C6H10N4O4 (P-1): theory against experiment

### Volume
| source | value | notes |
|---|---|---|
| r2SCAN+rVV10 | 8.52 Å³/atom | calculated |
| expt. | 9.47 Å³/atom | 150 K, diffraction |
| expt. | 9.37 Å³/atom | 293 K, diffraction |